Computed values

At the DFT (LDA) level, a neutral Se monovacancy (V_Se) in hexagonal ZnSe (36-atom supercell at +2% (0001) epitaxial strain) shows a theoretical maximum bandgap in the neighbourhood of the Fermi energy of 1.547 eV and a theoretical HOMO-LUMO gap of 1.547 eV. As measured, undoped ZnSe (wurtzite, P63mc) has a band gap of 2.8 eV.
At the DFT-PBEsol level, a (0001)-oriented surface of ilmenite-type LiTaO3 (space group R-3, #148) (14.5 Å slab) shows a theoretical lowest direct band-gap energy E_dir of 4.407 eV. In experiments on bulk LiTaO3 (R3c), the smallest direct gap is 4.9 eV (298 K).
At the SevenNet-0 (machine-learned potential) level, Ca8Bi3SbO2 (space group Amm2, #38) shows an atomic volume of 26.9 Å³ per atom.
At the TPSS level, RuAl2 (space group I4/mmm) shows a theoretical VBM–CBM gap of 0.00 eV. Experiment gives RuAl2 (Fddd) a band gap of 0.3 eV (polycrystal, 95% dense, Arrhenius fit of resistivity above 500 K).
At the Stillinger-Weber (force field) level, Cd8Se3STe4 (space group P3m1, #156) shows an atomic volume of 30.3 Å³ per atom.
At the PBE+D4 level, BaSr2Cl6 (space group P-6, #174) shows a maximum zone-centre phonon frequency ω_max of the modelled cell of 232.7 1/cm and an energy of mixing ΔE_mix (reference states: BaCl2 and SrCl2, both in space group P-62m) of -8.602 meV per atom.
According to DFT-PBE, a two-dimensional structure of Zr4S4Te3Se has an average nearest-neighbor distance of 2.660 Å, a geometric thickness (center to center of the outermost atoms) of 3.262 Å, a cell length a of 7.592 Å, an average distance from Se to its 3 nearest neighbors of 2.706 Å and an average distance from Te to its 3 nearest neighbors of 2.933 Å.
At the DFT (r2SCAN) level, In3GaP4 (space group Cm, #8) shows a cell length a of 15.18 Å, a lattice parameter b of 4.083 Å and a c-axis length of 7.081 Å.
At the DFT (r2SCAN) level, a (110)-oriented surface of Hf2Au (space group I4/mmm, #139) (11.3 Å slab) shows a surface energy of 2.10 J/m².
According to DFT-PBEsol, a neutral Si monovacancy (V_Si) in LaPt3Si (space group Pm, #6) (30-site supercell) has a N(E) within ~0.4 eV of EF of 0.401 states/eV per atom.
According to DFT (LDA), a two-dimensional structure of monoclinic InSe (4-layer) has an ionisation energy of 5.65 eV.
At the DFT (LDA) level, a (010)-oriented surface of Zr3CN2 (space group Immm, #71) (6.9 Å slab) shows a N(E) within ~0.2 eV of EF of 0.296 states/eV per atom.